Computed values

Within MACE-MPA-0 (machine-learned potential), tetragonal Ba4Mn4Sn3Ge in I4mm, No. 107 (remark: not the ground state; without LO-TO splitting) is found to have a highest Γ-point phonon frequency of 177 cm^-1.
Within DFT-r2SCAN, Sn3HgS4 in Cmmm (remark: without LO-TO splitting) is found to have a highest Γ-point phonon frequency of 230 cm^-1.
Within DFT-HSE06, HfIrCu in Cmcm (remark: without LO-TO splitting) is found to have a highest Γ-point phonon frequency of 232 cm^-1.
Within r²SCAN+rVV10, rhombohedral Sn2Se3 in R-3m, No. 166 (remark: without LO-TO splitting) is found to have a highest Γ-point phonon frequency of 215 cm^-1.
Within PET-OMat-S (machine-learned potential), orthorhombic Co3Sn2Ge2 in Immm, No. 71 (remark: without LO-TO splitting) is found to have a highest Γ-point phonon frequency of 256 cm^-1.
orthorhombic Ga3AlAs2Sb2 in Pmm2, No. 25 was studied in MACE-MPA-0+D3(BJ) (machine-learned potential) (remark: without LO-TO splitting), where its highest Γ-point phonon frequency equals 328 cm^-1.
tetragonal NbAs in I4_1md, No. 109 (+3.6% shear deformation between [100] and [001]) was studied in DFT-r2SCAN (remark: without LO-TO splitting), where its highest Γ-point phonon frequency equals 271 cm^-1. Experiment gives unstrained NbAs (body-centred tetragonal, non-centrosymmetric (C4v), I41md) a highest zone-centre phonon of 275 cm⁻¹ (single crystal, 300 K, Raman spectroscopy).
HfMo2PtS8 in C2/m was studied in DFT-PBEsol (remark: without LO-TO splitting), where its highest Γ-point phonon frequency equals 356 cm^-1.
trigonal Co2AlGa2 in P-3m1, No. 164 was studied in DFT-HSE06 (remark: without LO-TO splitting), where its highest Γ-point phonon frequency equals 375 cm^-1.
CdO in Fm-3m (+0.8% biaxial strain in the (001) plane) was studied in PET-OMAD-S (machine-learned potential) (remark: without LO-TO splitting), where its highest Γ-point phonon frequency equals 284 cm^-1. In the lab, unstrained CdO (rocksalt, Fm-3m) shows a highest zone-centre phonon of 262 cm⁻¹ (infrared measurements).
Within DFT-r2SCAN, monoclinic La2YFe3Si6 in C2/m, No. 12 (remark: without LO-TO splitting) is found to have a highest Γ-point phonon frequency of 387 cm^-1.
Within optB88-vdW, tetragonal Li2ZnSiTe4 in I-42m, No. 121 (remark: without LO-TO splitting) is found to have a highest Γ-point phonon frequency of 372 cm^-1.
tetragonal NbNi2Cu in I4/mmm, No. 139 was studied in MACE-MPA-0 (machine-learned potential) (remark: without LO-TO splitting), where its highest Γ-point phonon frequency equals 245 cm^-1.
monoclinic NaGeH in P2_1/m, No. 11 was studied in DFT-r2SCAN (remark: doubtful; without LO-TO splitting), where its highest Γ-point phonon frequency equals 1712 cm^-1.
MgCd2S3 in P-3m1 was studied in DFT-PBEsol (remark: without LO-TO splitting), where its highest Γ-point phonon frequency equals 315 cm^-1.
Within DFT-PBEsol, ScZr4Al in Cmmm (remark: without LO-TO splitting) is found to have a highest Γ-point phonon frequency of 239 cm^-1.
trigonal Ga4B2As3Sb3 in P3m1, No. 156 (+0.5% isotropic strain within the (0001) plane) was studied in DFT-PBEsol (remark: without LO-TO splitting), where its highest Γ-point phonon frequency equals 625 cm^-1.
Within PET-OMat-S (machine-learned potential), trigonal Cd2SnS2Se in P3m1, No. 156 (fixed Pb2SnS2Se cell) (remark: doubtful: a control may not isolate what it is meant to, or may not be quite as described; without LO-TO splitting) is found to have a highest Γ-point phonon frequency of 218 cm^-1.
Within DFT-HSE06, tetragonal LaNiO2 in P4/mmm, No. 123 (-1.6% isotropic strain within the (001) plane) (remark: doubtful; without LO-TO splitting) is found to have a highest Γ-point phonon frequency of 605 cm^-1.
orthorhombic YAgS2 in P2_12_12_1, No. 19 was studied in DFT-PBEsol (remark: without LO-TO splitting), where its highest Γ-point phonon frequency equals 332 cm^-1.
Within DFT-r2SCAN, tetragonal Cs2GeF2Cl4 in I4/mmm, No. 139 (2 GPa) (remark: without LO-TO splitting) is found to have a highest Γ-point phonon frequency of 577 cm^-1.
Within DFT-PBEsol, orthorhombic InAl3PAs3 in Pmm2, No. 25 (4 GPa) (remark: without LO-TO splitting) is found to have a highest Γ-point phonon frequency of 430 cm^-1.
stannite Cu2HgSiTe4 in I-42m, No. 121 was studied in DFT-r2SCAN (remark: without LO-TO splitting), where its highest Γ-point phonon frequency equals 350 cm^-1.
Within PET-OMat-S (machine-learned potential), ScHfZr3 in Cm (+1.6% biaxial strain in the (001) plane) (remark: without LO-TO splitting) is found to have a highest Γ-point phonon frequency of 179 cm^-1.
Within MACE-MPA-0 (machine-learned potential), tetragonal ZnTiTa in P4/nmm, No. 129 (remark: without LO-TO splitting) is found to have a highest Γ-point phonon frequency of 208 cm^-1.
Within DFT-PBEsol, triclinic AlGa3S6 in P1, No. 1 (remark: without LO-TO splitting) is found to have a highest Γ-point phonon frequency of 486 cm^-1.
trigonal SrLaAu2P2 in P-3m1, No. 164 (uniaxial strain ε = -1.2% along [11-20]) was studied in DFT-HSE06 (remark: without LO-TO splitting), where its highest Γ-point phonon frequency equals 260 cm^-1.
cubic HfAuCd2 in F-43m, No. 216 was studied in DFT-HSE06 (remark: without LO-TO splitting), where its highest Γ-point phonon frequency equals 141 cm^-1.
Within DFT-PBEsol, monoclinic ZrTa2VSi2 in Cm, No. 8 (remark: without LO-TO splitting) is found to have a highest Γ-point phonon frequency of 440 cm^-1.
trigonal In2Ga6Se7S in P3m1, No. 156 (+0.5% isotropic strain within the (0001) plane) was studied in HSE06+D3(BJ) (remark: without LO-TO splitting), where its highest Γ-point phonon frequency equals 326 cm^-1.
triclinic Li2ScTlS2Se2 in P1, No. 1 was studied in PET-MAD-S 1.6 (machine-learned potential) (remark: without LO-TO splitting), where its highest Γ-point phonon frequency equals 364 cm^-1.
monoclinic MgAu2F8 in C2/m, No. 12 (-4.5% isotropic strain within the (001) plane) was studied in r²SCAN+D3(BJ) (remark: without LO-TO splitting), where its highest Γ-point phonon frequency equals 681 cm^-1.